DFT results

Task: estimate the GGA-PBE result for rhombohedral RuAgOS in R3m, no. 160.
Answer: ΔH_f -0.2 eV atom⁻¹

Q: What does GGA-PBE give for BiAlO3 in R3m (-2% biaxial strain in the (0001) plane)?
A: The lattice constant a is 5.312 Å, the lattice constant c is 6.838 Å, the mass density is 8.466 g/cm^3, the mean nearest-neighbour (NN) spacing is 1.948 Å, the min. Al–1NN distance is 1.862 Å and the maximum distance from Al to its first-shell neighbors is 1.970 Å.
Measurements on unstrained BiAlO3 (perovskite, R3c) find a density of 8.201 g/cm³ (from unit-cell volume).

Task: estimate the GGA-PBEsol result for chromite (Cr2FeO4) (+1% [110] uniaxial strain).
Answer: total magnetic moment per atom 0.3 μB per atom
In the lab, unstrained Cr2FeO4 (spinel, Fd-3m) shows a saturation moment per atom of 0.12 μB (4.2 K, at 10 kOe).

Task: estimate the SevenNet-0 (machine-learned potential) result for tetragonal B2SbAs in P-4m2, no. 115.
Answer: volume 16 Å3/atom

Task: estimate the GGA-PBEsol result for Na2Ga2S3Se in Pm (remark: doubtful: it includes the strain energy of another functional's geometry).
Answer: ΔH_f -0.5 eV atom⁻¹

Q: What does GGA-PBE give for trigonal MoWTaP3 in P3m1, no. 156?
A: The electronic density of states near the Fermi level (within about 0.4 eV) is 0.415 states/eV per atom.

Q: What does GGA-PBE give for tetragonal GeSi2 in I-4m2, no. 119?
A: The stiffness matrix element C33 is 138.2 GPa, the stiffness matrix element C44 is 70.24 GPa, the ν_VRH is 0.202, the calculated Vickers hardness (empirical relation) is 8.870 GPa, the longitudinal sound velocity v_l (polycrystalline) is 6.884 km s⁻¹ and the transverse sound velocity v_t of the polycrystalline aggregate is 4.208 km s⁻¹.

Task: estimate the PET-OMat-S (machine-learned potential) result for trigonal Si8Ge3C3Sn2 in P3m1, no. 156.
Answer: volume 19 Å3/atom

Q: What does GGA-PBEsol give for Pb2MnS3 in C2/m?
A: The lattice constant a is 6.834 Å, the length of lattice vector b is 3.925 Å, the lattice constant c is 9.930 Å, the mass density is 7.051 g/cm^3, the mean nearest-neighbour (NN) spacing is 2.750 Å and the conventional-cell β is 90.09 °.

Q: What does r²SCAN give for rhombohedral MgGeN2 in R3m, no. 160 (remark: without LO-TO splitting)?
A: The highest-frequency Γ mode without LO–TO splitting is 837 cm-1.

Q: What does GGA-PBEsol give for InAl2BN4 in P3m1?
A: The computed minimum direct energy gap is 1.187 eV.

Task: estimate the LDA result for trigonal MoTiSTe3 in P3m1, no. 156 (-1.5% [0001] uniaxial strain).
Answer: strain energy 0.848 meV atom⁻¹ and stress along the uniaxial loading direction (positive for tension) -0.748 GPa

Q: What does WC give for a sheet of MoTe2?
A: The ionization potential is 4.9 eV.

Q: What does PET-OMat-S (machine-learned potential) give for tetragonal VTaS5 in I4mm, no. 107?
A: The ΔH_f is -0.4 eV atom⁻¹.

Task: estimate the r²SCAN result for TaNSe in P21/c.
Answer: avg. NN distance at the Se site (3 neighbors) 2.675 Å

Q: What does GGA-PBEsol give for tetragonal Ni5PdFeMn in P4/mmm, no. 123?
A: The volume is 11 Å3/atom.

Q: What does vdW-DF-C09 give for orthorhombic WMo3S8 in Pmm2, no. 25?
A: The computed energy band gap is 0.7 eV.

Task: estimate the GGA-PBEsol result for cubic TiSrO3 (at 10 GPa).
Answer: electron band mass 0.51 mₑ
Measurements on TiSrO3 (Pm-3m) find an electron mass of 1.8 mₑ (roughly, a density-of-states mass, at light doping, below 9 K, from the electronic specific heat, on Nb-doped single crystals).

Q: What does GGA-PBE give for orthorhombic CsGeI2Br in Pmmm, no. 47?
A: The maximum distance from I to its first-shell neighbors is 3.071 Å.

Task: estimate the AM05 result for tetragonal Hg2Ca3 in P4/mbm, no. 127.
Answer: ΔH_f -0.6 eV atom⁻¹
In the lab, Hg2Ca3 (P4/mbm) shows a formation enthalpy of -239 kJ/mol (298 K, Knudsen effusion mass spectrometry).

Task: estimate the GGA-PBEsol result for tetragonal In2CuLiSe4 in I-4, no. 82 (-0.5% isotropic strain within the (001) plane).
Answer: lattice constant a 5.801 Å, lattice constant c 11.79 Å, mass density 5.155 g/cm^3, mean nearest-neighbour (NN) spacing 2.464 Å, min. In–1NN distance 2.600 Å and maximum distance from In to its first-shell neighbors 2.604 Å

Task: estimate the PET-MAD-S 1.6 (machine-learned potential) result for rhombohedral Zr4HfCN4 in R3m, no. 160 (remark: without LO-TO splitting).
Answer: highest-frequency Γ mode without LO–TO splitting 551 cm-1

Q: What does GGA-PBEsol give for monoclinic Mo2WCr3N6 in Cm, no. 8 (-2% [010] uniaxial strain)?
A: The electronic density of states near the Fermi level (within about 0.4 eV) is 0.639 states/eV per atom, the strain energy is 6.239 meV atom⁻¹ and the stress along the uniaxial loading direction (positive for tension) is -11.13 GPa.

Q: What does PBE+U give for orthorhombic MnAg2SiO4 in Pmn21, no. 31?
A: The lattice constant a is 6.377 Å, the length of lattice vector b is 6.368 Å and the lattice constant c is 5.518 Å.

Q: What does HSE give for a free-standing 2D crystal of SnPbAs2?
A: The computed minimum direct energy gap is 1.455 eV.

Task: estimate the PET-OMAD-S (machine-learned potential) result for rhombohedral Al2PAs in R3m, no. 160 (remark: without LO-TO splitting).
Answer: highest-frequency Γ mode without LO–TO splitting 437 cm-1

Q: What does PBE+U give for Mn9CrV2O16 in C2/m?
A: The lattice constant a is 19.93 Å, the length of lattice vector b is 6.349 Å, the lattice constant c is 5.417 Å and the conventional-cell β is 101.3 °.

Q: What does PW91 give for rock-salt CrN (remark: not the ground state)?
A: The N(E_F) is 1.242 states/eV per atom, the ⟨v_F⟩ is 1.930 10⁵ m/s, the DOS spin polarization near E_F is 81.86 % and the maximum spin magnetic moment on a single atom is 2.592 μ_B.
In the lab, it shows an ordered moment of 2.4 μB (for Cr, in the orthorhombic phase below the Néel point, by neutron diffraction).

Q: What does GGA-PBEsol give for orthorhombic TiZrO4 in Pmma, no. 51 (+1.5% [010] uniaxial strain)?
A: The harmonic mean of the directional hole effective masses is 1.704 mₑ, the strain energy is 1.935 meV atom⁻¹ and the stress along the uniaxial loading direction (positive for tension) is 3.465 GPa.

Q: What does HSE06@PBE give for rhombohedral AlInO3 in R3c, no. 161 (+1% [1-100] uniaxial strain)?
A: The computed minimum direct energy gap is 4.037 eV.

Q: What does HSE give for rhombohedral Hg4SeTe3 in R3m, no. 160 (+0.5% [0001] uniaxial strain)?
A: The computed energy band gap is 0.0 eV.

Task: estimate the GGA-PBEsol result for TaTiRu2 in P4/mmm (+3% biaxial strain in the (100) plane, other dimensions held).
Answer: mean nearest-neighbour (NN) spacing 2.717 Å, min. Ti–1NN distance 2.702 Å and maximum distance from Ti to its first-shell neighbors 2.702 Å